Simulation summary

r2SCAN+U gives trigonal NiMn2F6 [P-31m] an elastic shear modulus of 39 GPa and a modulus of elasticity of 103 GPa.
PBE gives tetragonal K2ZnO2 [I4/mmm] an atomic volume of 21.1 Å³ per atom.
r²SCAN predicts that rhombohedral LiFe2MoO6 [R3] has an E_form of -1.88 eV/atom.
r2SCAN+rVV10 gives LiBe2AlTe4 [I-42m] a net magnetization of 0.00 Bohr magnetons per atom.
r2SCAN+rVV10 gives tetragonal Rb2Na3TlSe4 [P42/nnm] (nonmagnetic calculation) a crystal density of 4.18 g/cc and a crystal binding energy relative to isolated atoms of 2.92 eV/atom.
r²SCAN gives LiCaMn6O8 [Fm-3m] a max. atomic moment of 4.08 μ_B, a μ0M of 0.66 T, an absolute DOS spin polarization at EF of 25 % and an energy advantage of parallel spin alignment over the best alternative arrangement of -47 meV per magnetic atom.
r2SCAN+rVV10 gives orthorhombic Cs2Pd [Pnma] (nonmagnetic calculation) a crystal density of 5.08 g/cc and a crystal binding energy relative to isolated atoms of 1.96 eV/atom.
HSE06 gives cubic Ba2ZrSnO6 [Fm-3m] an atomic volume of 14.3 Å³ per atom.
r²SCAN predicts that cubic FeBe4Al [F-43m] has an E_form of -0.19 eV/atom.
r²SCAN predicts that orthorhombic Co2Pt [Cmcm] has a max. atomic moment of 2.10 μ_B, a μ0M of 1.34 T, an absolute DOS spin polarization at EF of 62 % and an energy advantage of parallel spin alignment over the best alternative arrangement of 102.3 meV per magnetic atom.
r2SCAN+U gives Cr4Sb3AsO16 [Immm] an atomic volume of 10.5 Å³ per atom.
r²SCAN predicts that monoclinic PtIrF8 [P2] has an atomic volume of 13.0 Å³ per atom.
r²SCAN gives KLi6AsSe2 [R-3m] a crystal density of 2.87 g/cc, an E_hull (compound itself excluded from the hull) of 39 meV per atom and a crystal binding energy relative to isolated atoms of 2.97 eV/atom.
r2SCAN+D4 predicts that trigonal NbSiBr7 [P3] has an E_form of -0.97 eV/atom.
r²SCAN predicts that monoclinic Y2CdO2Br4 [P21/m] has an incompressibility of 27 GPa.
r2SCANh gives rhombohedral CaCdO2 [R-3m] an E_form of -2.25 eV/atom.
r2SCAN+rVV10 predicts that SrPb2P2 [P63/mmc] has an E_form of -0.59 eV/atom.
r²SCAN predicts that orthorhombic YWB4 [Pbam] has a net magnetization of 0.00 Bohr magnetons per atom.
r2SCAN+U predicts that LiFeVO4F [P-1] (element: Li) has an E_hull after complete Li extraction of 153 meV per atom.
PBE predicts that tetragonal sodium tetrathiotantalate [P-421c] has a net magnetization of 0.00 Bohr magnetons per atom.
r²SCAN gives hexagonal TaV2C2P [P63/mmc] (nonmagnetic calculation) an atomic volume of 11.1 Å³ per atom.
PBE0 predicts that Na2Ca2(CO3)3 [Amm2] has an atomic volume of 12.2 Å³ per atom. Experiment gives Na2Ca2(CO3)3 (Amm2) a volume of 12.12 Å³/atom (diffraction).
r2SCAN+rVV10 gives rhombohedral ScCr2VO6 [R3] a net magnetization of 0.00 Bohr magnetons per atom.
r²SCAN gives orthorhombic YVB4 [Pbam] a crystal density of 5.07 g/cc, an E_hull (compound itself excluded from the hull) of -18 meV per atom, a crystal binding energy relative to isolated atoms of 6.36 eV/atom and an electronic DOS g(EF) of 0.18 per eV per atom.
QSGW gives orthorhombic LiScTi2O6 [Pmc21] a minimum vertical gap Eg,dir in qsGW of 6.29 eV.
r²SCAN predicts that cubic perovskite rubidium calcium fluoride has a crystal density of 3.44 g/cc, an E_hull (compound itself excluded from the hull) of -16 meV per atom and a crystal binding energy relative to isolated atoms of 4.81 eV/atom. In experiments on it, the density is 3.429 g/cm³ (cubic perovskite, 298 K, X-ray density).
HSE06 gives SrBeP4O12 [C2] a net magnetization of 0.00 Bohr magnetons per atom.
r²SCAN predicts that Fe4Co2B3 [I4/mcm] has a max. atomic moment of 2.44 μ_B, a μ0M of 1.75 T, an absolute DOS spin polarization at EF of 66 % and an energy advantage of parallel spin alignment over the best alternative arrangement of 120 meV per magnetic atom.
r²SCAN predicts that tetragonal Mg13Ni2Pb2 [I4/mmm] (nonmagnetic calculation) has an atomic volume of 21.2 Å³ per atom.
r2SCAN+rVV10 predicts that orthorhombic Pb2ReO4F3 [Pmn21] has an E_form of -2.12 eV/atom.
r²SCAN predicts that AlVO4 [P3121] has an atomic volume of 15.4 Å³ per atom.
r²SCAN predicts that tetragonal Ti3ReCu [I4mm] has a crystal density of 8.61 g/cc, a crystal binding energy relative to isolated atoms of 5.33 eV/atom and an electronic DOS g(EF) of 1.06 per eV per atom.